ferroelectric LN in R3c, shear strain of +2.4% between the [0001] and [1-100] directions by DFT (PBEsol) → static ε_r 38.1 [observed: unstrained LiNbO3 (R3c): static permittivity 28 (single crystal, 298 K, component along modulating field)]
RbNaMgO2 in C2/c, +3% biaxial strain in the (001) plane, other dimensions held by HSE06 hybrid DFT → calculated minimum vertical band gap 3.896 eV, E_strain 9.696 meV atom⁻¹, average in-plane normal stress (+ tensile, − compressive) 3.107 GPa
VTe2 in P-3m1 by BEEF-vdW (remark: doubtful: it relaxed to a cell whose proportions differ from the given one's by over 8%) → DOS near E_F (about ±0.2 eV) 0.818 states/eV per atom, Fermi-surface average of v_F 1.696 10⁵ m/s, spin polarization ratio near the Fermi energy 73.08 %, maximum spin magnetic moment on a single atom 1.353 μB
hexagonal molybdenum dinitride in P-6m2, (0001) in-plane biaxial strain of +2.25% by M11 → calculated bandgap energy 4.79 eV
orthorhombic DyNi4Sn in Cmmm by PET-OMat-S (machine-learned potential) → compression modulus 134 GPa
cubic TiAg3Te4 in P-43m by r2SCAN meta-GGA → D_calc 5.450 g/cm³, average distance from each atom to its closest neighbor 2.701 Å, length of lattice vector a 6.453 Å, mean distance between the tellurium site and the 4 closest atoms 2.734 Å
rhombohedral KHI2 in R-3m by SevenNet-0 (machine-learned potential) (remark: doubtful: it relaxed to a cell whose proportions differ from the given one's by over 8%) → second-order elastic constant C44 1.54 GPa, Poisson's ratio (Voigt–Reuss–Hill average) 0.363, isotropic aggregate V_P 1.933 km/s, polycrystalline shear wave velocity 0.895 km/s, Debye characteristic temperature from elastic data 81.27 K
orthorhombic La4Cu3Ge in Pmm2 by HSE06 hybrid DFT (remark: without LO-TO splitting) → maximum zone-center phonon frequency (no LO-TO splitting) 149 1/cm
zinc-blende ZnTe, at a pressure of 6 GPa by DFT (PBEsol) → volume per atom 25.4 Å³/atom [observed: ZnTe (F-43m) at ambient pressure: volume 28.08 Å³/atom (diffraction)]
tetragonal Sc3RuCu2 in P4/mmm by WC → DOS near E_F (about ±0.2 eV) 0.638 states/eV per atom
chalcopyrite copper indium sulfide in I-42d, (001) in-plane biaxial strain of +3% by r2SCAN meta-GGA → E_strain 8.145 meV atom⁻¹, average in-plane normal stress (+ tensile, − compressive) 2.015 GPa
InGa4Sb5 in I-4 by DFT (PBEsol) (remark: without LO-TO splitting) → maximum zone-center phonon frequency (no LO-TO splitting) 214 1/cm
tetragonal TaMo8 in I4/mmm, at a pressure of 3 GPa by r2SCAN meta-GGA → calculated bandgap energy 0.00 eV
monoclinic Be2Cd2ZnHgS6 in Cm, shear strain of +1.5% between the [100] and [010] directions by DD-r2SCANH → calculated bandgap energy 2.80 eV
orthorhombic Si2Ge3C in Imm2 by AM05 → formation energy per atom 0.32 eV atom⁻¹
orthorhombic AlBN2 in Pmn21, at a pressure of 16 GPa by r2SCAN meta-GGA → lowest Γ-point phonon frequency excluding acoustic modes (imaginary reported as negative) 298.7 1/cm, Tr(κ_L)/3 at 300 K 119.4 W/(m K), mean phonon thermal conductivity κ_ph at 300 K, excluding phonon-isotope scattering 122.8 W/(m K)